Simulation summary

compound & symmetry & case & functional & remark & result & experimental value \\
\hline
Ti3Zn & Pmm2 & +1.5% biaxial strain in the (001) plane & WC & - & mean atomic volume 16.2 Å³ per atom & - \\
In2GaAlSb4 & Fmm2 & +1.5% biaxial strain in the (001) plane & DFT-PBE & - & mean atomic volume 33.7 Å³ per atom & - \\
aluminum(III) oxide & R3m & (0001) biaxial strain, ε$_∥$ = +1.5%, ε$_⊥$ = 0 & DFT-PBEsol & - & wavenumber of the lowest-lying optical phonon at the Brillouin zone centre (negative if imaginary) 217.4 1/cm & - \\
CoZnTe2 & R3m & +3% uniaxial strain along [1-100], other dimensions held & DFT-PBEsol & - & nearest-neighbor distance averaged over all atoms 2.523 angstrom; minimum first-shell distance around Te 2.491 angstrom; distance from tellurium to the furthest atom in its first coordination sphere 2.651 angstrom & - \\
In6P5As & C222 & +1.2% biaxial strain in the (001) plane & DFT-r2SCAN & - & cell parameter a 6.011 angstrom; unit-cell parameter b 18.02 angstrom; c lattice constant 5.861 angstrom; theoretical density 4.806 g/cm3; nearest-neighbor distance averaged over all atoms 2.574 angstrom; minimum first-shell distance around In 2.568 angstrom & - \\
Ti$_2$NbHfSi$_4$ & Pmmm & - & PET-OMat-S (machine-learned potential) & without LO-TO splitting & highest Γ-point phonon frequency 376 1/cm & - \\
rock-salt caesium chloride & Fm$\bar{3}$m & - & DFT (LDA) & without LO-TO splitting & highest Γ-point phonon frequency 114 1/cm & CsCl (Pm-3m): highest zone-centre phonon 101 cm⁻¹ (film, far-infrared transmission) \\
Ho3V2Sn6 & Pmmn & - & DFT-PBE & - & heat of formation -0.34 eV/atom & - \\